Computed values

Calculations on Ti12In2TlSn (No. 187) with PBEsol (remark: without LO-TO splitting) yield a highest zone-center phonon frequency of 269 cm⁻¹. As measured, SnSSe (alloy, P-3m1) has a band gap of 1.59 eV (nanostructure, diffuse reflectance). Calculations on SnSSe (No. 10) with PBE+D3(BJ) yield a computed band gap of 0.71 eV. As measured, HfO2 (phase not stated) has a smallest direct gap of 5.9 eV. With HSE06@PBE, we obtain for anatase hafnium dioxide a computed smallest direct gap of 6.510 eV. Calculations on In2AlPSb2 (No. 156) (under 2 GPa pressure) with B3PW91 yield a computed smallest direct gap of 0.275 eV. Calculations on hexagonal delafossite ScCuO2 (under biaxial strain of +2.4% in the (10-10) plane) with rigid-ion Morse (force field) (remark: without LO-TO splitting) yield a highest zone-center phonon frequency of 763 cm⁻¹. With PBEsol, we obtain for Cu3Mn3AsSb2 (No. 156) a lattice constant a of 4.174 Å, a lattice constant c of 10.20 Å, a density of 7.272 g/cm³ and a mean distance to the nearest neighbour of 2.514 Å. Calculations on TaNb2CuAl7 (Cm) with PET-OMAD-S (machine-learned potential) yield a bulk modulus of 128 GPa. Calculations on LiInOTe (No. 25) with PBE yield a bulk modulus of 35 GPa. With LDA (VWN), we obtain for Lu2Ge2O5 (No. 164) a computed band gap of 0.65 eV. In the lab, BN (P63/mmc) shows a formation enthalpy of -59.97 kcal/mol, or -1.3 eV/atom (hexagonal, 298 K, fluorine combustion calorimetry). With SevenNet-l3i5 (machine-learned potential), we obtain for BN (P63/mmc) (remark: doubtful: it includes the strain energy of another functional's geometry) a formation energy of -1.31 eV per atom. In experiments on MnGeO3 (R-3), the ordered moment is 4.6 μB (for Mn, at 4.2 K, by neutron diffraction, on a powder). Calculations on manganese metagermanate ilmenite with AM05 yield a hole mass (harmonic mean over directions) of 2.341 m_e and a largest spin moment on one atom of 4.362 μB. Measurements on unstrained Ni6BSi2 (Fe2P type (C22), P-62m) find a = 6.105, c = 2.875 Å. Calculations on Ni6BSi2 (No. 189) (-1.6% uniaxial deformation along [0001]) with PBEsol yield a lattice constant a of 6.116 Å, a lattice constant c of 2.760 Å, a density of 7.786 g/cm³, a mean distance to the nearest neighbour of 2.209 Å, a shortest distance from Ni to its first shell of neighbours of 2.042 Å and a longest distance from Ni to its first shell of neighbours of 2.760 Å.